Simulation summary

1. SiGe3O8 [Immm]: HSE06@PBE theoretical direct band gap 3.745 eV
2. MoWS2Se2 [P-6m2], (0001) in-plane biaxial strain of -3%: r2SCAN theoretical direct band gap 1.630 eV [measured: MoWS2Se2 (alloy, P63/mmc): optical gap = 1.74 eV (nanostructure, UV-Vis absorbance)]
3. Hf2BiLiO6 [Fm-3m]: LDA (remark: doubtful) hole effective mass m_h* harmonically averaged over directions 1.652 mₑ
4. Ga2S2Se [P-3m1], at a pressure of 1.5 GPa: PBE+D3(BJ) (remark: doubtful) mean NN distance 2.323 Å, minimum first-shell distance around Ga 2.305 Å
5. AlGa2InSe4 [P3m1], (0001) in-plane biaxial strain of +1%: PET-MAD-S 1.6+D3(BJ) (machine-learned potential) volume per atom 25.9 Å³ per atom
6. ZnMgO2 [P-4m2], (100) in-plane biaxial strain of +2.4%: LDA (remark: doubtful; without LO-TO splitting) highest phonon wavenumber at q = 0 (without LO–TO splitting) 526 cm⁻¹
7. PbZnSc2 [P4/mmm]: TPSS theoretical E_g 0.00 eV
8. CrTi4N5 [Immm]: SevenNet-0 (machine-learned potential) bulk modulus 278 GPa
9. SnGeS2Se2, 2D slab, uniaxial ε = +1% along the shortest lattice translation: HSE06@PBE ionization potential (IP) 6.43 eV
10. InGa3Al2N6 [R3], -3% biaxial strain in the (0001) plane: LDA effective mass of electrons 0.22 mₑ
11. MoAg [Cmmm]: r2SCAN (remark: without LO-TO splitting) highest phonon wavenumber at q = 0 (without LO–TO splitting) 204 cm⁻¹
12. AlGa2B2N5 [Imm2], (001) in-plane biaxial strain of -1.2%: HSE06@PBE theoretical E_g 4.14 eV
13. ZnIn2Se4 (zinc indium selenide) [Ama2]: PBE+D3 hole effective mass m_h* harmonically averaged over directions 0.461 mₑ
14. Si2CGe [Pmn21], (001) in-plane biaxial strain of +1.5%: PBEsol density of states N(E) averaged over approximately E_F ± 0.2 eV 0.180 states/eV per atom, average in-plane stress (tensile positive) 4.435 GPa
15. Ca2NH [P-3m1]: GW (G0W0 from PBE) theoretical E_g 2.61 eV
16. PbAu2BaO4 [C2/m], (001) in-plane biaxial strain of +1.5%: MACE-MPA-0 (machine-learned potential) volume per atom 20.3 Å³ per atom